First-principles data

We ran PBE on LaY6Pd3 [P6_3mc] and found that its maximum local magnetic moment is 0.12 μ_B, its magnetization is 0.07 T, its absolute value of the spin polarization at EF is 16 % and its energy of the lowest non-ferromagnetic order relative to the ferromagnetic state is 3 meV per magnetic atom.
When Ba3Bi2O7 [I4/mmm] is calculated with r2SCAN, the formation energy per atom is -2.1 eV per atom.
We ran r2SCAN on BaZnMnN2 [P4/nmm] and found that its formation energy per atom is -0.5 eV per atom.
When ZrTaP [P4/nmm] is calculated with PBE, the formation energy per atom is -0.9 eV per atom.
When KNa3Pt2As4 [Amm2] is calculated with r2SCAN, the mass density is 5.61 g/cm³ and the cohesive energy Ec is 3.25 eV per atom.
When SrMgZnN2 [P-3m1] is calculated with HSEsol, the formation energy per atom is -0.6 eV per atom.
When Ca2YAlO5 [Ima2] is calculated with r2SCAN, the magnetization M is 0.0 μ_B/atom.
We ran r2SCAN on beta-lithium sodium sulfate and found that its formation energy per atom is -2.0 eV per atom.
We ran r²SCAN+rVV10 on 2H-WTe2 [P63/mmc] (no spin) and found that its calculated E_gap is 1.0 eV. Experiment gives WTe2 (1T' monolayer, Pmn21) a band gap of 0.06 eV (monolayer, film, doped, ARPES).
We ran r2SCAN on TaFeCoGe [F-43m] and found that its maximum local magnetic moment is 1.19 μ_B, its magnetization is 0.45 T, its absolute value of the spin polarization at EF is 100 % and its energy of the lowest non-ferromagnetic order relative to the ferromagnetic state is 45.3 meV per magnetic atom.
We ran PBEsol+DMFT at 600 K, paramagnetic on Ba2La2MnW2O12 [R-3m] and found that its max. local √⟨m_z²⟩ (DMFT) is 4.76 μ_B, its largest dynamically screened local magnetic moment along a single axis in the paramagnetic phase (DMFT) is 4.7 μ_B and its paramagnetic bandgap Eg calculated with DMFT is 2.2 eV.
When Lu2ZnO4 [Fd-3m] is calculated with r2SCAN, the calculated E_gap is 2.8 eV.
We ran r2SCAN on Lu2Zr2N [P-3m1] and found that its maximum local magnetic moment is 0.23 μ_B, its magnetization is 0.12 T, its absolute value of the spin polarization at EF is 13 % and its energy of the lowest non-ferromagnetic order relative to the ferromagnetic state is 1 meV per magnetic atom.
We ran r2SCAN on PaHfN2 [R-3m] and found that its magnetization M is 0.0 μ_B/atom.
We ran r2SCAN on MnNi2Pd [P4/mmm] and found that its formation energy per atom is -0.2 eV per atom.
When cubic CsSnI3 [Pm-3m] is calculated with r²SCAN+rVV10, the formation energy per atom is -1.0 eV per atom.
When Zr2F7 [P2_1/m] is calculated with PBE, the mass density is 3.88 g/cm³, the signed distance to the hull of all other phases (positive above) is 43 meV/atom and the cohesive energy Ec is 5.83 eV per atom.
When magnesium orthotellurate [R-3] is calculated with r2SCAN, the mass density is 4.47 g/cm³ and the cohesive energy Ec is 4.78 eV per atom. In the lab, it shows a density of 4.45 g/cm³ (single crystal, X-ray density, X-ray diffraction).
We ran r²SCAN+rVV10 on TlAc2CuSe4 [I-42d] and found that its formation energy per atom is -1.6 eV per atom.
We ran r2SCAN on LiBeB [P2_1/m] and found that its mass density is 1.40 g/cm³, its signed distance to the hull of all other phases (positive above) is 25 meV/atom, its cohesive energy Ec is 3.99 eV per atom and its density of states at the Fermi level is 0.10 per eV per atom.
When BaCo3O4 [Pmm2] is calculated with r²SCAN+U, the maximum local magnetic moment is 2.58 μ_B, the magnetization is 0.00 T and the energy of the lowest non-ferromagnetic order relative to the ferromagnetic state is -47.7 meV per magnetic atom.
We ran PBEsol on Cu2Fe2TeSeS2 [C2] and found that its calculated E_gap is 0.0 eV.
When Rb2CuSb [Cmcm] is calculated with HSEsol, the formation energy per atom is -0.4 eV per atom.
When LuFeCo [P4_122] is calculated with r2SCAN, the volume per atom is 15 Å³/atom.